DFT results

r²SCAN run on TiRhCoSn (space group F-43m), (110) surface, 6.5 Å film (remark: not the ground state; doubtful) finished: surface energy σ = 1.8 J/m^2
vdW-DF3-opt1 run on trigonal tantalum tungsten molybdenum phosphide (TaWMo2P4) (space group P3m1), (11-20) surface plane, 4.8 Å film finished: vacuum work function = 4.8 eV
BEEF-vdW run on hexagonal lanthanum cobalt copper carbide (LaCo3CuC) (space group P6/mmm), substitutional P impurity at the C site, 1 in 6 (remark: doubtful: it includes the strain energy of another functional's geometry) finished: ΔE_sub = -1.1 eV
BEEF-vdW run on orthorhombic Rh-Cu-Al compound Rh3CuAl4 (space group Pmmm), neutral Al-on-Rh antisite (site 1 of 2), 32-atom cell, from the pure elements finished: ΔEf = 2.4 eV
r²SCAN run on hexagonal Be-Ru compound Be2Ru (space group P63/mmc) finished: unit cell dimension a = 4.322 Å, c = 7.017 Å, mass per unit volume = 6.967 g/cc, average nearest-neighbor distance = 2.262 Å, minimum nearest-neighbour distance = 2.129 Å
MACE-MPA-0 (machine-learned potential) run on triclinic Ba2Pd4SbS7 (space group P1), middle pair (remark: doubtful: the cells may differ in a second way, such as a distortion that only some of them made, so their differences needn't come from the stated change) finished: energy change ΔE on forming the pair from isolated defects = -0.476 eV
MACE-MPA-0 (machine-learned potential) run on perovskite erbium chromite finished: volume = 11 Å^3/atom; vs expt.: volume = 10.83 Å³/atom (diffraction)
GGA-PBEsol run on cubic Ta-Fe compound TaFe (space group Pm-3m), substitutional vanadium impurity at the Ta site, 1 in 16 finished: ΔE_sub = 0.3 eV
MACE-MPA-0 (machine-learned potential) run on MgCd2SSe2 (space group Cmc21) finished: shear modulus (VRH average) = 15.29 GPa, polycrystalline Young's modulus (Hill) = 41.08 GPa, νH = 0.343, vL (polycrystal) = 3.829 km/s, aggregate shear-wave velocity VS = 1.871 km/s, Debye temperature (elastic) = 206.5 K
MACE-MPA-0 (machine-learned potential) run on rhombohedral chromium rhodium nitride (Cr2RhN) (space group R3m), (11-20) surface plane, 6.7 Å film finished: surface energy σ = 2.4 J/m^2
rVV10 run on rhombohedral niobium tin sulfide (NbSn2S6) (space group R-3) finished: bulk elastic modulus = 37 GPa
HSE run on CdHg3Zn3Te7 (space group R3m), neutral Hg-on-Zn antisite (site 3 of 3), 42-atom cell, from the pure elements finished: ΔEf = 0.6 eV